Computed values

| Formula | Symmetry | System | Functional | Remark | Result | experiment |
|---|---|---|---|---|---|---|
| tetragonal TaIrCo₂ | P4/mmm | +1.12% shear strain between [110] and [001] | PET-OMat-S (machine-learned potential) | - | lowest zone-center optical phonon frequency (negative if imaginary) 120.0 cm-1 | - |
| orthorhombic ordered Ta₀.₂₅Nb₀.₇₅C | Pmm2 | - | DFT (PBEsol) | - | largest Nb–ligand distance in the first coordination shell 2.320 angstrom | - |
| tetragonal NiFe₂ | I4/mmm | - | DFT (PBE) | - | crystal density 8.230 g/cm3; average nearest-neighbor distance 2.490 angstrom; unit-cell edge length a 2.490 angstrom; c-axis lattice parameter 11.09 angstrom; average of the 8 shortest interatomic distances from the Ni site 2.506 angstrom | - |
| VTaNb2N4 | P3m1 | - | LAK | - | electronic density of states near the Fermi level (within about 0.2 eV) 0.063 states/eV per atom | - |
| rhombohedral K₄CdP₂ | R3̄m | +1.6% uniaxial strain along [11-20] | DFT (PBEsol) | - | strain energy 0.707 meV/atom; tension-positive uniaxial stress 0.403 GPa | - |
| InAlAsBi | R3m | - | SevenNet-l3i5 (machine-learned potential) | - | lowest zone-center optical phonon frequency (negative if imaginary) 33.72 cm-1 | - |
| RhSi | P21/c | -2.25% biaxial strain in the (001) plane, other dimensions held | DFT (PBE) | doubtful | strain energy 24.67 meV/atom | - |
| orthorhombic Pb₃HfTi₂O₉ | Cmmm | at 12 GPa | DFT (PBEsol) | - | average volume per atom 12 Å³ per atom | - |
| Ga4TeSe3 | P-3m1 | +4.5% shear strain between [11-20] and [0001] | HSE06@PBE | - | theoretical direct band gap 1.300 eV | - |
| orthorhombic GaBPSb | Pmm2 | - | DFT (PBE) | - | lowest zone-center optical phonon frequency (negative if imaginary) 88.45 cm-1 | - |
| orthorhombic ordered Hf₀.₅Ti₀.₅WO₄ | Pmmm | -2.4% biaxial strain in the (010) plane | LAK | - | electronic density of states near the Fermi level (within about 0.4 eV) 0.539 states/eV per atom | - |
| trigonal ordered Mg₀.₅Zn₀.₅Se | P3m1 | - | PET-OMat-S (machine-learned potential) | - | elastic stiffness c44 16.59 GPa; ν_VRH 0.323; polycrystalline longitudinal elastic wave velocity v_l 4.296 km/s; polycrystalline transverse sound velocity 2.196 km/s; θ_D^el 249.5 K | - |
| Cd3Be3S5Te | P3m1 | - | PET-OMat-S (machine-learned potential) | - | elastic stiffness c44 14.66 GPa; ν_VRH 0.358; polycrystalline longitudinal elastic wave velocity v_l 4.370 km/s; polycrystalline transverse sound velocity 2.052 km/s; θ_D^el 248.2 K | - |
| rock salt LaAs | - | - | DFT (PBEsol) | - | average volume per atom 29 Å³ per atom | volume = 28.72 Å³/atom (diffraction) |
| tetragonal Cu₂ZnHfSe₄ | I4̄2m | - | SCAN | doubtful: it includes the strain energy of another functional's geometry | formation energy per atom -0.7 eV atom⁻¹ | - |
| orthorhombic HfSn₃O₈ | C222 | - | DFT (PBEsol) | - | ε(0) 10 | - |
| In4Sb3P | P-43m | - | DFT-LDA | - | lowest zone-center optical phonon frequency (negative if imaginary) 42.08 cm-1 | - |
| CuMnO2 | C2/m | +5.4% shear strain between [001] and [010] | hybrid DFT (HSE06) | not the ground state | maximum local spin moment 3.347 Bohr magnetons | CuMnO2 (C2/m): ordered moment = 3.03 μB (for Mn, roughly, at 4 K, by neutron diffraction, on a powder) |
| hexagonal CrPCl | P6̄m2 | - | r²SCAN+rVV10 | - | theoretical energy band gap 0.0 eV | - |
| Ag | - | - | DFT (PBEsol) | doubtful | elastic stiffness c11 143.4 GPa; ν_VRH 0.365; polycrystalline longitudinal elastic wave velocity v_l 3.925 km/s | C11 = 120 GPa (fcc, single crystal, 298 K), Poisson's ratio = 0.37 (polycrystal, 295 K), longitudinal speed of sound = 3650 m/s (298 K) |
| orthorhombic ordered Zr₀.₇₅Ti₀.₂₅Se₂ | Pmm2 | - | GFN1-xTB (tight binding) | doubtful: it relaxed to a cell whose proportions differ from the given one's by over 8% | average volume per atom 24 Å³ per atom | - |
| cinnabar-type CdTe | - | on the lattice of HgTe | DFT (PBEsol) | - | elastic stiffness c44 19.77 GPa; ν_VRH 0.282; polycrystalline longitudinal elastic wave velocity v_l 2.929 km/s; polycrystalline transverse sound velocity 1.614 km/s; θ_D^el 172.4 K | unstrained CdTe (cubic, F-43m): Debye temperature = 160 K; unstrained CdTe (zincblende, F-43m): Poisson's ratio = 0.41, longitudinal speed of sound = 3.4 km/s (300 K), transverse speed of sound = 1.7 km/s (300 K) |
| monoclinic ordered CuIn₀.₇₅Al₀.₂₅O₂ | P2/m | at 6 GPa | DFT (r2SCAN) | doubtful | hole effective mass (harmonic mean over directions) 1.454 m_0 | - |
| vacancy-ordered double perovskite K2PtBr6 | Fm-3m | - | hybrid DFT (HSE06) | - | theoretical energy band gap 2.2 eV | - |